Task: estimate the r2SCAN result for the neutral In vacancy (V_In) in Cl6 In2 Mn1 Pb1 [R-3] (simulation box of 30 atoms).
Answer: total magnetic moment per cell 14 μ_B and maximum local spin moment 4.434 μ_B

Task: estimate the r²SCAN+SOC result for Ir on the Rh site (Ir_Rh) (next to 4 Mg and 4 Y) in Mg1 Rh3 Y2 [P-3m1] (sublattice concentration 1/18).
Answer: electronic density of states near the Fermi level (within about 0.4 eV) 0.344 states/eV per atom

Q: What does r2SCAN give for Al1 Fe1 Mn1 Zn1 [Pmmm]?
A: The mean atomic volume is 13.1 Å³/atom.

Task: estimate the optB88-vdW result for the neutral Ge vacancy (V_Ge) (4-fold site) in Ag1 Ca2 Ge3 Zn4 [P-4m2] (vs. pure elements, 30 atoms/cell) (remark: doubtful: it includes the strain energy of another functional's geometry).
Answer: defect formation energy 1.10 eV

Task: estimate the WC result for Na substituting for In (site 1 of 2) in InSb-IV [Cmcm] (1 in 12) (remark: doubtful).
Answer: electronic density of states near the Fermi level (within about 0.4 eV) 0.366 states/eV per atom

Task: estimate the N12 result for neutral interstitial Hf (Hf_i) in Cu1 Hf2 In1 O6 [R3] (vs. pure elements, 70 atoms/cell) (remark: doubtful: it includes the strain energy of another functional's geometry).
Answer: defect formation energy 0.43 eV

Q: What does HSE06 give for Nb on the Hf site (Nb_Hf) in Hf1 Te4 Ti1 [Imma] (sublattice concentration 1/4)?
A: The substitutional energy is 1.87 eV.

Q: What does rVV10 give for a (110)-oriented surface of Ag1 Au1 Sn1 [F-43m] (13.6 Å slab)?
A: The electronic density of states near the Fermi level (within about 0.2 eV) is 0.464 states/eV per atom.

Q: What does HSE06+D3 give for a sheet of As1 Se2 [C2/m] (1L nanosheet)?
A: The electron affinity (EA) is 3.89 eV.

Q: What does SevenNet-0 (machine-learned potential) give for In3 Ni2 [P-3m1]?
A: The E_f is -0.16 eV atom⁻¹.
In experiments on it, the formation enthalpy is -104 kJ/mol (at 298 K).

Task: estimate the HSE06 result for a neutral Ga antisite on the Zn site (Ga_Zn) in Ga2 Sc3 Zn1 [P4/mmm] (simulation box of 24 atoms).
Answer: electronic density of states near the Fermi level (within about 0.4 eV) 0.384 states/eV per atom

Task: estimate the r²SCAN+rVV10 result for YAuAgIn [F-43m].
Answer: E_f -0.62 eV atom⁻¹

Task: estimate the mBEEF result for Ir1 O7 Y3 [C2221] (remark: not the ground state).
Answer: magnetic moment per atom 0.18 Bohr magnetons per atom

Q: What does r2SCAN give for a neutral Sr antisite on the Ag site (Sr_Ag) (site 3 of 3) in Ag6 As2 Sr1 [P4/mmm] (simulation box of 36 atoms)?
A: The average outward breathing displacement of the defect's nearest neighbours is 0.168 Å and the maximum host-atom displacement is 0.258 Å.

Task: estimate the r2SCAN result for the (001) surface of Zr6Zn5In [Immm] (6.5 Å film).
Answer: work function Φ 3.86 eV

Q: What does r2SCAN give for As1 In3 Sb2 [Cmc21]?
A: The length of lattice vector a is 5.892 Å, the unit-cell parameter b is 6.142 Å, the c is 18.02 Å, the volumetric mass density is 6.750 g/cm^3, the mean distance to the closest neighbouring atom is 2.833 Å and the closest atom–atom distance is 2.684 Å.